formula, space group, case, theory, remark, result, measured
CoCuAl6, P-6m2, -, PET-OMat-S (machine-learned potential), without LO-TO splitting, maximum zone-center phonon frequency (no LO-TO splitting) 370 1/cm, -
A-type Sc2O3, -, -, HSE06, -, calculated smallest valence-to-conduction band gap at the same k-point 5.706 eV, "Sc2O3 (bixbyite, Ia-3): band gap = 6.3 eV"
TiZr2HfSe8, Amm2, -, PBE, -, average electron effective mass 5.23 m0, -
TiSnSr2O6, Fm-3m, -, PBEsol, doubtful, average electron effective mass 3.02 m0, -
ScLiO2, P6_3/mmc, -, vdW-DF-C09, -, harmonic mean of the directional hole effective masses 1.127 m0, -
Ti3HfSi8, Amm2, "+6.75% shear, axes [100] and [010]", WC, -, electronic DOS in a window of about ±0.4 eV centered on the Fermi energy 0.297 states/eV per atom, -
PbGeAs2, P3m1, -, PBE+D3(BJ), -, volume per atom 29.8 Å3/atom, -
TaSbS5, I4mm, -, LAK, -, electronic DOS in a window of about ±0.2 eV centered on the Fermi energy 0.440 states/eV per atom, -
SnGe5Se2Te4, Cm, -1% uniaxial strain along [001], PET-OMat-S (machine-learned potential), -, strain energy per atom 0.586 meV atom⁻¹; σ_uniaxial (tensile > 0) -0.711 GPa, -
B2Se3, R-3c, -, rev-vdW-DF2, -, lowest optical phonon frequency at Γ (imaginary shown as negative) 31.65 1/cm, -
TiZrSe4, Cmmm, -, PBE, -, volume per atom 25.0 Å3/atom, TiZrSe4 (P2/m): volume = 23.13 Å³/atom (diffraction)
InS, C2/m, -1% biaxial strain in the (001) plane, PBE+D3(BJ), -, unit-cell parameter a 11.57 Å; lattice parameter b 3.933 Å; cell parameter along the c axis 4.341 Å; calculated density 5.289 g/cm³; mean NN distance 2.552 Å; minimum distance from In to its nearest neighbors 2.552 Å, unstrained InS (Pnnm): density = 5.18 g/cm³